DFT results

| compound | symmetry | case | lab value | theory | remark | result |
|---|---|---|---|---|---|---|
| K4PbTe3 | I4/mcm | - | - | PET-OMAD-S (machine-learned potential) | - | elastic constant C$_{44}$ 5.72 GPa; isotropic Poisson ratio (VRH) 0.316; polycrystalline longitudinal sound velocity 2.560 km s⁻¹; polycrystalline transverse sound velocity 1.327 km s⁻¹; θ$_{D}$ from the mean sound velocity 134.7 K |
| BaAg$_{2}$In | R$\bar{3}$m, no. 166 | - | - | DFT (PBEsol) | - | volume per atom 27.9 Å³/atom |
| wurtzite indium nitride | - | - | volume 15.39 Å³/atom (diffraction) | DFT (LDA) | - | volume per atom 15.0 Å³/atom |
| Ga3AlP4 | Cm | - | - | WC | - | electron band mass 0.18 m₀ |
| Ba2AlVS6 | P4/mmm | - | - | DFT (PBE) | - | electronic DOS in a window of about ±0.2 eV centered on the Fermi energy 0.524 states/eV per atom; spin polarization near E$_{F}$ 36.01 % |
| HgSnS$_{2}$ | P4mm, no. 99 | - | - | MS2 | doubtful | electronic DOS in a window of about ±0.2 eV centered on the Fermi energy 0.183 states/eV per atom |
| Ta$_{3}$WO$_{8}$ | Cmmm, no. 65 | - | - | PET-OMat-S (machine-learned potential) | - | compression modulus 219 GPa |
| V$_{3}$FeSi$_{4}$ | R3, no. 146 | - | - | DFT (LDA) | - | electronic DOS in a window of about ±0.2 eV centered on the Fermi energy 0.676 states/eV per atom |
| BaSb$_{2}$ | C2/m, no. 12 | - | - | DFT (r2SCAN) | - | electronic DOS in a window of about ±0.2 eV centered on the Fermi energy 0.434 states/eV per atom; avg. Fermi velocity v$_{F}$ 4.986 10⁵ m/s |
| HfCrSb$_{2}$ | P$\bar{3}$m1, no. 164 | - | - | DFT (r2SCAN) | not the ground state; doubtful: it includes the strain energy of another functional's geometry | formation energy per atom -0.35 eV atom⁻¹ |
| TaNb$_{2}$AsO$_{10}$ | Pm, no. 6 | - | - | DFT (r2SCAN) | - | harmonic mean of the directional hole effective masses 1.721 m₀ |
| Ta$_{2}$AuMg | Pmmm, no. 47 | at the lattice parameters of Ta$_{2}$AuAg | - | DFT (PBE) | - | calculated bandgap 0.00 eV |
| 2H-tin disulfide | - | (0001) biaxial strain, ε = +1.6% | unstrained SnS2 (CdI2 type, P-3m1): a = 3.639, c = 5.884 Å; unstrained SnS2 (P-3m1): density 4.5 g/cm³ (288 to 298 K) | PBE+D3(BJ) | - | unit-cell parameter a 3.728 Å; c-axis lattice parameter 5.716 Å; D$_{calc}$ 4.413 g/cm^3; mean nearest-neighbour distance 2.599 Å; shortest Sn–neighbor distance in the first coordination shell 2.599 Å; distance from Sn to its farthest first-shell neighbor 2.599 Å |
| HfVSe$_{4}$ | Cmmm, no. 65 | +3% axial strain in the [100] direction | - | DFT (PBEsol) | - | distance from Hf to its farthest first-shell neighbor 2.739 Å; mean transverse strain ε$_{trans}$ -1.185 % |
| CaGa$_{2}$P$_{2}$ | P6$_{3}$/mmc, no. 194 | at a pressure of 2 GPa | - | PET-OMAD-S (machine-learned potential) | - | lowest optical phonon frequency at Γ (imaginary shown as negative) 56.74 cm-1 |
| BiSbTe3 | Cc | at 1.5 GPa | - | SevenNet-0 (machine-learned potential) | - | volume per atom 33.2 Å³/atom |
| VHfCN | R3m, no. 160 | - | - | DFT (LDA) | - | electronic DOS in a window of about ±0.2 eV centered on the Fermi energy 0.438 states/eV per atom; avg. Fermi velocity v$_{F}$ 4.109 10⁵ m/s |
| Si$_{3}$GeSn$_{2}$ | Imm2, no. 44 | (001) biaxial strain, ε = +1.5% | - | hybrid DFT (HSE06) | doubtful: the step to a band edge, which was taken from another method's bands, may not hold here | calculated bandgap 0.73 eV |
| TaBiP$_{2}$O$_{10}$ | Pm, no. 6 | - | - | DFT (PBEsol) | doubtful | electronic DOS in a window of about ±0.4 eV centered on the Fermi energy 0.378 states/eV per atom |
| TaNbSi2 | R-3m | - | - | TPSS | - | calculated bandgap 0.00 eV |
| PdNi$_{7}$Ge$_{7}$Si | Pm, no. 6 | (001) biaxial strain, ε = -1.6% | - | DFT (PBEsol) | - | calculated bandgap 0.00 eV |
| ordered Hf$_{0.25}$Zr$_{0.75}$O$_{2}$ | I$\bar{4}$2m, no. 121 | (001) biaxial strain, ε = +2.25% | - | DFT (PBE) | - | volume per atom 11.9 Å³/atom |
| Pb2AlNbO6 | P4/mmm | - | - | HSE06@PBE | - | calculated minimum direct energy gap 2.479 eV |
| Pb4S2SeTe | P3m1 | - | - | PET-OMat-S (machine-learned potential) | - | volume per atom 37.6 Å³/atom |
| ordered Sc$_{0.5}$Al$_{0.5}$N | P4/mmm, no. 123 | (100) biaxial strain, ε = -0.8% | - | hybrid DFT (HSE06) | - | calculated bandgap 1.75 eV |
| Zr8C3N5 | C2/m | C2/m order with 54% unlike pairs | - | r2SCAN+rVV10 | - | volume per atom 12.4 Å³/atom |
| NbAg5Sn2 | Pmm2 | - | - | DFT (LDA) | - | electronic DOS in a window of about ±0.2 eV centered on the Fermi energy 0.546 states/eV per atom |
| PdMoS$_{4}$ | Imma, no. 74 | - | - | PET-MAD-S 1.6 (machine-learned potential) | without LO-TO splitting | highest Γ-point phonon frequency 371 cm-1 |
| InGaScAlO$_{6}$ | Cm, no. 8 | (001) biaxial strain, ε = -0.75% | - | DFT (PBE) | - | unit-cell parameter a 12.89 Å; lattice constant b 3.176 Å; c-axis lattice parameter 6.033 Å; D$_{calc}$ 4.840 g/cm^3; mean nearest-neighbour distance 1.879 Å; shortest Sc–neighbor distance in the first coordination shell 2.041 Å |
| MnO (manganese(II) oxide) | I$\bar{4}$m2, no. 119 | - | MnO (Fm-3m): density 5.37 g/cm³ (296 K) | DFT (PBE) | - | D$_{calc}$ 4.579 g/cm^3; mean nearest-neighbour distance 2.032 Å; unit-cell parameter a 3.403 Å; c-axis lattice parameter 4.444 Å; average O-site bond length (4 nearest neighbors) 2.032 Å |
| VAl | P-6m2 | +1.5% biaxial strain in the (0001) plane | - | PET-OMat-S (machine-learned potential) | - | lowest optical phonon frequency at Γ (imaginary shown as negative) 200.2 cm-1 |
| ZrTa$_{7}$C$_{8}$ | I4/mmm, no. 139 | (001) biaxial strain, ε = +1.2% | - | DFT (PBEsol) | doubtful | electronic DOS in a window of about ±0.4 eV centered on the Fermi energy 0.298 states/eV per atom |